DFT results

- simple cubic Bi (Pm-3m): PBE lattice constant a 3.275 Å, density 9.877 g/cm³, mean distance to the nearest neighbour 3.275 Å; vs observed: Bi (trigonal, R-3m): density 9.79 g/cm³ (single crystal, 295 K)
- W$_{2}$MoVS$_{8}$ (Pmm2), (010) in-plane biaxial strain of -3%: PBE+D3(BJ) lattice constant a 3.057 Å, lattice constant b 12.03 Å, lattice constant c 5.299 Å, density 6.571 g/cm³, mean distance to the nearest neighbour 2.362 Å, shortest distance from V to its first shell of neighbours 2.326 Å
- gray arsenic, uniaxial [1-100] strain of -1.2%: PBE+D3(BJ) lattice constant a 3.759 Å, lattice constant c 10.12 Å, density 5.979 g/cm³, mean distance to the nearest neighbour 2.523 Å, shortest distance from As to its first shell of neighbours 2.523 Å, longest distance from As to its first shell of neighbours 2.538 Å; vs observed: unstrained As (grey metallic (rhombohedral), R-3m): density 5.72 g/cm³; unstrained As (α (A7), R-3m): a = 3.76, c = 10.55 Å (hexagonal axes)
- KMnFeF$_{6}$ (C2/c): PBE+U lattice constant a 10.59 Å, lattice constant b 10.72 Å, lattice constant c 7.423 Å, β of the conventional cell 134.2 °
- SnCdO$_{2}$ (Cm): rev-vdW-DF2 lattice constant a 4.750 Å, lattice constant b 4.635 Å, lattice constant c 11.37 Å, density 6.995 g/cm³, mean distance to the nearest neighbour 2.245 Å, β of the conventional cell 93.46 °
- In$_{2}$AlN$_{3}$ (P3m1), (0001) in-plane biaxial strain of -1%: PBE lattice constant a 3.382 Å, lattice constant c 16.90 Å, density 5.922 g/cm³, mean distance to the nearest neighbour 2.027 Å, shortest distance from Al to its first shell of neighbours 1.881 Å, longest distance from Al to its first shell of neighbours 2.026 Å
- WGeSiO6 (P2), -0.8% biaxial strain in the (010) plane: rev-vdW-DF2 lattice constant a 5.342 Å, lattice constant b 5.047 Å, lattice constant c 5.765 Å, density 4.186 g/cm³, mean distance to the nearest neighbour 1.693 Å, shortest distance from Si to its first shell of neighbours 1.592 Å
- AlB$_{6}$N$_{7}$ (Fmm2): PBE+D3(BJ) lattice constant a 6.459 Å, lattice constant b 18.31 Å, lattice constant c 4.461 Å, density 2.391 g/cm³, mean distance to the nearest neighbour 1.466 Å
- In$_{4}$P$_{3}$As (Cm), (001) in-plane biaxial strain of +1.5%: r2SCAN lattice constant a 15.84 Å, lattice constant b 4.268 Å, lattice constant c 7.239 Å, density 4.848 g/cm³, mean distance to the nearest neighbour 2.576 Å, shortest distance from In to its first shell of neighbours 2.563 Å
- TmDy2Ni4Si4 (Immm): PBE lattice constant a 4.027 Å, lattice constant b 6.541 Å, lattice constant c 13.24 Å
- Hf$_{2}$TiVO$_{8}$ (Cm): r2SCAN lattice constant a 12.52 Å, lattice constant b 3.866 Å, lattice constant c 6.724 Å, density 6.192 g/cm³, mean distance to the nearest neighbour 1.888 Å, β of the conventional cell 105.8 °
- demicheleite-(Cl) (bismuth thiochloride), 3 GPa: r2SCAN+D3(BJ) lattice constant a 7.609 Å, lattice constant b 3.939 Å, lattice constant c 9.461 Å, density 6.476 g/cm³, mean distance to the nearest neighbour 2.719 Å, shortest distance from S to its first shell of neighbours 2.619 Å; vs observed: BiSCl (Pnma): a = 7.7, b = 4, c = 9.87 Å (diffraction, on the paper's own axes); BiSCl (Pnma) at ambient pressure: density 6.04 g/cm³ (298 K, X-ray)
- CuCrF4 (I41md): PBE+U lattice constant a 6.688 Å, lattice constant c 6.730 Å
- Ga$_{3}$AlN$_{4}$ (P3m1), 5 GPa: PBEsol lattice constant a 3.138 Å, lattice constant c 10.20 Å, density 5.580 g/cm³, mean distance to the nearest neighbour 1.909 Å, shortest distance from Al to its first shell of neighbours 1.881 Å, longest distance from Al to its first shell of neighbours 1.899 Å
- Ba$_{4}$GdAs$_{2}$P$_{2}$ (Cmce): PBE+U lattice constant a 16.11 Å, lattice constant b 8.441 Å, lattice constant c 8.481 Å
- W$_{2}$SSe$_{3}$ (P3m1), uniaxial [1-100] strain of +0.75%: r2SCAN+D3(BJ) lattice constant a 3.281 Å, lattice constant c 12.89 Å, density 8.838 g/cm³, mean distance to the nearest neighbour 2.488 Å, shortest distance from W to its first shell of neighbours 2.419 Å, longest distance from W to its first shell of neighbours 2.535 Å
- tetragonal titanium(II) hydride, (110) in-plane biaxial strain of +1%: PBEsol lattice constant a 3.167 Å, lattice constant c 4.177 Å, density 3.956 g/cm³, mean distance to the nearest neighbour 1.897 Å, shortest distance from H to its first shell of neighbours 1.897 Å, longest distance from H to its first shell of neighbours 2.269 Å; vs observed: unstrained TiH2 (I4/mmm): a = 3.2, c = 4.27 Å (80 K); unstrained TiH2 (tetragonal, I4/mmm): density 3.9 g/cm³
- GeSi$_{2}$O$_{6}$ (C222), 3 GPa: PBEsol lattice constant a 5.102 Å, lattice constant b 8.919 Å, lattice constant c 5.639 Å, density 2.909 g/cm³, mean distance to the nearest neighbour 1.621 Å, shortest distance from Ge to its first shell of neighbours 1.725 Å
- La$_{2}$NP (R-3m), (0001) in-plane biaxial strain of -1%: PBE lattice constant a 3.945 Å, lattice constant c 20.08 Å, density 5.941 g/cm³, mean distance to the nearest neighbour 2.772 Å, shortest distance from N to its first shell of neighbours 2.714 Å, longest distance from N to its first shell of neighbours 2.714 Å
- Ag$_{2}$NiSe$_{2}$O$_{6}$ (R-3m): PBE+U lattice constant a 5.533 Å, lattice constant c 17.02 Å
- TiPtSi2 (Pm): PBEsol lattice constant a 5.592 Å, lattice constant b 3.375 Å, lattice constant c 12.85 Å, density 8.191 g/cm³, mean distance to the nearest neighbour 2.489 Å, β of the conventional cell 90.27 °
- CdSiO3 (Pmn21), at 2 GPa: PBE lattice constant a 3.010 Å, lattice constant b 3.951 Å, lattice constant c 10.65 Å, density 4.943 g/cm³, mean distance to the nearest neighbour 1.743 Å, shortest distance from Cd to another atom 2.139 Å; vs observed: CdSiO3 (monoclinic, P21/c) at ambient pressure: density 5.1 g/cm³ (298 K)
- GeBi$_{2}$Te$_{4}$, 2D sheet: PBE lattice constant a 4.364 Å, mean distance to the nearest neighbour 3.047 Å, height between the outermost atoms 11.06 Å, shortest distance from Ge to its first shell of neighbours 3.022 Å, longest distance from Ge to its first shell of neighbours 3.022 Å
- In$_{2}$Al$_{4}$As$_{4}$BiP (P3m1): r2SCAN lattice constant a 4.143 Å, lattice constant c 20.61 Å, density 4.756 g/cm³, mean distance to the nearest neighbour 2.501 Å, shortest distance from Al to its first shell of neighbours 2.359 Å, longest distance from Al to its first shell of neighbours 2.732 Å